hybrid DFT (HSE06) gives ordered Mg0.5Zn0.5S [P3m1] a calculated lowest direct bandgap of 3.27 eV, a crystal density of 3.28 g cm⁻³ and an energy relative to the most stable decomposition products of 96 meV/atom.
hybrid DFT (HSE06) gives stannite ZnAg2SiSe4 a calculated lowest direct bandgap of 1.48 eV.
hybrid DFT (HSE06) predicts that platinum hafnium oxide (PtHfO4) [P2/m] has a calculated lowest direct bandgap of 2.36 eV.
r2SCAN+U gives HfFeBiPbO6 [R3] a calculated lowest direct bandgap of 2.63 eV and a calculated Eg^SOC of 2.54 eV.
As measured, GeAs (monoclinic layered, C2/m) has a band gap of 0.8 eV (single crystal, 77 K, scanning tunnelling spectroscopy). As measured, GeAs (tetragonal high-pressure phase (distorted NaCl), quenched, I4mm) has a density of 6.1 g/cm³ (X-ray density). hybrid DFT (HSE06) predicts that GeAs [Pbam] has a calculated lowest direct bandgap of 1.80 eV, a crystal density of 4.54 g cm⁻³ and an energy relative to the most stable decomposition products of -14 meV/atom.
Experimentally, BeO (wurtzite, P63mc) has a band gap of 10.6 eV. hybrid DFT (HSE06) predicts that β-beryllium monoxide has a calculated lowest direct bandgap of 9.18 eV.
In the lab, BN (hexagonal (layered), P63/mmc) shows a smallest direct gap of 6.42 eV (film, 300 K, photocurrent excitation spectroscopy). In the lab, BN (phase not stated) shows a density of 2.25 g/cm³ (ceramic, 0 to 5% porosity). hybrid DFT (HSE06) predicts that BN [Pm] (no spin) has a calculated lowest direct bandgap of 2.48 eV and a crystal density of 2.19 g cm⁻³.
hybrid DFT (HSE06) predicts that HfGeSe3 [Pnma] has a calculated lowest direct bandgap of 1.33 eV.
hybrid DFT (HSE06) predicts that potassium scandium silicide (KScSi) [P4/nmm] has a calculated lowest direct bandgap of 1.31 eV.
hybrid DFT (HSE06) gives rubidium potassium copper phosphide (Rb2KCu3P2) [R-3m] a calculated lowest direct bandgap of 2.12 eV and a calculated Eg^SOC of 2.12 eV.
hybrid DFT (HSE06) predicts that Ca2Ge3O8 [C2/m] has a calculated lowest direct bandgap of 5.38 eV.
hybrid DFT (HSE06) gives BeNH [P-3m1] a calculated lowest direct bandgap of 4.56 eV.
hybrid DFT (HSE06) gives Ca3MgAlCO2N [R3m] a calculated lowest direct bandgap of 3.31 eV, a crystal density of 3.16 g cm⁻³ and an energy relative to the most stable decomposition products of 99 meV/atom.
hybrid DFT (HSE06) gives AlLaBaGeO6 [F-43m] a calculated lowest direct bandgap of 4.80 eV, a calculated Eg^SOC of 4.79 eV, a crystal density of 6.90 g cm⁻³ and an energy relative to the most stable decomposition products of 128 meV/atom.
In the lab, BaCO3 (witherite, Pnma) shows a density of 4.291 g/cm³ (measured specific gravity). hybrid DFT (HSE06) gives monoclinic BaCO3 [P21/m] a calculated lowest direct bandgap of 6.38 eV, a calculated Eg^SOC of 6.26 eV, a crystal density of 4.13 g cm⁻³ and an energy relative to the most stable decomposition products of 11 meV/atom.
hybrid DFT (HSE06) gives lithium metaantimonate [R3c] a calculated lowest direct bandgap of 3.89 eV.
r2SCAN+rVV10 predicts that BiIO7Se [P2_1/c] has a calculated lowest direct bandgap of 3.77 eV.
r2SCAN+rVV10 gives copper(I) dicyanamide [Cmcm] a calculated lowest direct bandgap of 2.40 eV.
hybrid DFT (HSE06) predicts that ScAsSe3 [Pnma] has a calculated lowest direct bandgap of 1.62 eV.
hybrid DFT (HSE06) predicts that Mg2HgZnSb4 [P21] has a calculated lowest direct bandgap of 0.67 eV.
r2SCAN+U gives lithium manganese fluoride (LiMnF3) [Pc] a calculated lowest direct bandgap of 4.17 eV.
Experimentally, GaSb (F-43m) has a band gap of 0.81 eV (zincblende, 4 K). r2SCAN+rVV10 predicts that gallium(III) antimonide has a calculated lowest direct bandgap of 0.48 eV.
hybrid DFT (HSE06) predicts that magnesium niobium oxide (Mg3Nb6O11) [P-3m1] has a calculated lowest direct bandgap of 1.68 eV.
hybrid DFT (HSE06) predicts that Ge3SeS2 [P3m1] has a calculated lowest direct bandgap of 0.96 eV.
hybrid DFT (HSE06) gives AlZnLaP2O [R3m] a calculated lowest direct bandgap of 2.68 eV, a crystal density of 4.42 g cm⁻³ and an energy relative to the most stable decomposition products of 44 meV/atom.
As measured, RuS2 (Pa-3) has a smallest direct gap of 1.85 eV. hybrid DFT (HSE06) gives pyrite-type RuS2 [Pa-3] a calculated lowest direct bandgap of 2.12 eV.
hybrid DFT (HSE06) predicts that ordered Sn0.2Si0.8Se1.2S0.8 [I-4] has a calculated lowest direct bandgap of 2.86 eV, a crystal density of 2.42 g cm⁻³ and an energy relative to the most stable decomposition products of 18 meV/atom.
r2SCAN0 gives sodium holmium tetrafluoride [P4/nbm] (remark: 4f levels left out) a calculated lowest direct bandgap of 10.56 eV.
hybrid DFT (HSE06) gives Sr3Al2Si3O12 [Ia-3d] a calculated lowest direct bandgap of 6.40 eV and a calculated Eg^SOC of 6.40 eV.
hybrid DFT (HSE06) gives GdTa7O19 [P-6c2] a calculated lowest direct bandgap of 4.80 eV.
hybrid DFT (HSE06) predicts that BiNaTeSe [R3m] has a calculated lowest direct bandgap of 1.92 eV.
hybrid DFT (HSE06) gives indium tin bromide (InSn2Br5) [I4/mcm] a calculated lowest direct bandgap of 2.89 eV.